Calculated properties

vdW-DF-cx run on rhombohedral CsGeCl3 (space group No. 160) finished: lattice constant a = 7.561 Å, lattice constant c = 9.322 Å
optB86b-vdW run on SbAs (space group No. 160) finished: lattice constant a = 4.082 Å, lattice constant c = 10.835 Å; vs lab value: a = 4.066, c = 10.889 Å (single crystal, 295 K, single-crystal X-ray diffraction)
r2SCANh run on Pb2VO2(SeO3)2Cl (space group P21) finished: volume = 15.8 Å³/atom; vs lab value: volume = 15.75 Å³/atom (293 K, diffraction)
MS2 run on CrCl2 (space group Pnnm) finished: calculated band gap = 1.78 eV
vdW-DF3-opt2 run on antifluorite Be2B finished: bulk modulus = 149 GPa; vs lab value: bulk modulus = 124 GPa (298 K, adiabatic)
r2SCANh run on LiMgVO4 (space group No. 63) finished: volume = 10.6 Å³/atom; vs lab value: volume = 10.80 Å³/atom (293 K, diffraction)
vdW-DF3-opt2 run on L21 Pd2HfIn finished: lattice constant a = 6.539 Å; vs lab value: a = 6.534 Å (polycrystal, powder X-ray diffraction)
revPBE run on B1 CaS (remark: without LO-TO splitting) finished: top optical phonon = 203 cm-1; vs lab value: highest zone-centre phonon = 229 cm⁻¹ (single crystal, infrared reflection)